Computed values

With HSE06, we obtain for Cl at the O position (next to 6 Cd) in Cd4HgO5 (C2/m, monoclinic) (substitution level 1/15) (remark: doubtful: it includes the strain energy of another functional's geometry) a substitution energy E_sub of 1.08 eV. Calculations on the (010) surface of Sc2TiRu3Si3 (Amm2) (17.4 Å film) with HSE12 yield a work function Φ of 3.91 eV. Calculations on a neutral S vacancy defect in Cs2Ni3S4 (Fmmm, orthorhombic) (supercell of 36 atoms) with RS-DDH yield a calculated widest gap in the density of states around E_F of 1.949 eV and a calculated highest occupied to lowest unoccupied eigenvalue gap of 1.949 eV. Calculations on Ti6Ga2C (Fm-3m) with PBEsol yield a compression modulus of 139 GPa. Calculations on Ta substituting for W in VWCr2 (P4/mmm) (1 in 8) with HSE06 yield a substitution energy E_sub of 0.23 eV. Calculations on PbCd3Se4 (I-42m, tetragonal) with MACE-MPA-0 (machine-learned potential) yield a shear modulus (VRH average) of 5.62 GPa, a VRH-averaged elastic modulus E of 15.98 GPa, a C11 of 41.96 GPa, a C12 of 31.17 GPa, a C13 of 30.70 GPa and a C33 of 38.97 GPa. Calculations on P at the C position (site 4 of 4) in Ti2TaNbC4 (Pmm2, orthorhombic) (substitution level 1/16) with PBEsol yield a density of electronic states g(E) within roughly 0.4 eV on either side of the Fermi level of 0.316 states/eV per atom. With HSE06+D3(BJ), we obtain for a two-dimensional crystal of germanium phosphide (R-3m, rhombohedral) (1 ML) (remark: doubtful: it includes the strain energy of another functional's geometry) a formation enthalpy of 0.10 eV per atom. With r²SCAN, we obtain for Li4Hf3TiRh4Pb4 (P-43m, cubic) an average volume per atom of 16.8 Å³/atom. Calculations on Nb4ZnSi (P4/mcc, tetragonal) with r²SCAN+SOC yield a density of electronic states g(E) within roughly 0.4 eV on either side of the Fermi level of 0.666 states/eV per atom. With SevenNet-l3i5 (machine-learned potential), we obtain for a neutral Mo vacancy defect (site 3 of 4) in TiMo7 (P4/mmm, tetragonal) (32-atom cell, Mo-rich growth conditions) a ΔE_f of 3.37 eV. Calculations on BeZn3Te4 (P-43m, cubic) with PBEsol yield an aggregate compressional wave velocity V_P of 3.989 km s⁻¹, a transverse elastic wave velocity in the polycrystal of 2.205 km s⁻¹ and a Debye temperature from elastic constants of 245.7 K. Calculations on the (001) surface of Ag2SO3 (P21/c) (14.1 Å film) with WC (remark: doubtful: it includes the strain energy of another functional's geometry) yield an E_surf of 0.34 J m-2. With r²SCAN+D3(BJ)-ATM, we obtain for Ta2Nb2VN5 (P-6m2, hexagonal) a density of electronic states g(E) within roughly 0.4 eV on either side of the Fermi level of 0.109 states/eV per atom. With BEEF-vdW, we obtain for As at the Ge position in Cu5Ge (R32, rhombohedral) (substitution level 1/4) a density of electronic states g(E) within roughly 0.4 eV on either side of the Fermi level of 0.308 states/eV per atom. With r²SCAN+rVV10, we obtain for a (111)-oriented surface of palladium (Fm-3m, cubic) (4.5 Å thick film) a density of electronic states g(E) within roughly 0.2 eV on either side of the Fermi level of 2.252 states/eV per atom. With r²SCAN+rVV10, we obtain for 1T-titanium ditelluride a density of electronic states g(E) within roughly 0.4 eV on either side of the Fermi level of 0.456 states/eV per atom. With AM05, we obtain for W at the Zr position (site 3 of 3) in HfZr5P6 (C2/m, monoclinic) (substitution level 1/15) (remark: doubtful: it includes the strain energy of another functional's geometry) a substitution energy E_sub of 3.60 eV. Calculations on a (110)-oriented surface of Gd3CuO6 (P-1, triclinic) (11.8 Å thick film) with r²SCAN yield a magnetic moment of 2.10 μB/atom. With r²SCAN+rVV10, we obtain for wurtzite-stannite MgCu2SiS4 a calculated widest gap in the density of states around E_F of 2.174 eV and a calculated highest occupied to lowest unoccupied eigenvalue gap of 2.174 eV. In experiments on it, the band gap is 3.2 eV (powder, UV/Vis/NIR diffuse reflectance). Calculations on Pd at the Ti position in corundum-type titanium(III) oxide (R-3c, rhombohedral) (substitution level 1/16) with r²SCAN+D3(BJ) yield a density of electronic states g(E) within roughly 0.4 eV on either side of the Fermi level of 0.463 states/eV per atom. Calculations on ZrNbRu2 (P4/mmm) with r²SCAN yield a cell length a of 3.190 Å and a c lattice constant of 6.480 Å. With PET-OMat-S (machine-learned potential), we obtain for a neutral N interstitial in Sr3MnN3 (Cmcm) (28-atom cell, from the pure elements) a ΔE_f of 0.16 eV. Calculations on Hf3Ni2Si4 (C2/m, monoclinic) with r²SCAN+rVV10 yield a formation enthalpy of -0.81 eV per atom. With MACE-MPA-0 (machine-learned potential), we obtain for the (101) surface of Fe8N (I4/mmm) (8.3 Å film) an E_surf of 2.44 J m-2. Calculations on a neutral Si vacancy defect (site 1 of 5) in Si5C (P2/m, monoclinic) (supercell of 24 atoms) with HSE06 yield a density of electronic states g(E) within roughly 0.4 eV on either side of the Fermi level of 0.078 states/eV per atom. With r²SCAN, we obtain for P at the N position (site 3 of 3) in WMo4N5 (P-6m2, hexagonal) (substitution level 1/20) a density of electronic states g(E) within roughly 0.4 eV on either side of the Fermi level of 0.526 states/eV per atom. With HSE06, we obtain for Se at the Te position (site 4 of 5) in CdHg3ZnTe5 (R3m, rhombohedral) (substitution level 1/20) a substitution energy E_sub of -0.06 eV. Calculations on a (11-20)-oriented surface of Ni2In3 (P-3m1, trigonal) (4.4 Å thick film) with r²SCAN (remark: doubtful: the k-mesh, or the interpolation on it, may be too coarse) yield a work function Φ of 4.34 eV. Calculations on Sc3Co2Si4 (C2/m, monoclinic) with PBEsol yield a density of electronic states g(E) within roughly 0.2 eV on either side of the Fermi level of 0.595 states/eV per atom, a shear modulus (VRH average) of 82.56 GPa, a VRH-averaged elastic modulus E of 205.6 GPa, a ν_H of 0.245, an aggregate compressional wave velocity V_P of 7.378 km s⁻¹ and a transverse elastic wave velocity in the polycrystal of 4.287 km s⁻¹. With r²SCAN, we obtain for a neutral Al-on-Cu antisite in CoCuAl2 (Fm-3m, cubic) (supercell of 32 atoms) a density of electronic states g(E) within roughly 0.4 eV on either side of the Fermi level of 0.476 states/eV per atom. Calculations on a (001)-oriented surface of Hf2Zr2C3 (P-1, triclinic) (5.6 Å thick film) with MS-B86bl yield a work function Φ of 2.80 eV.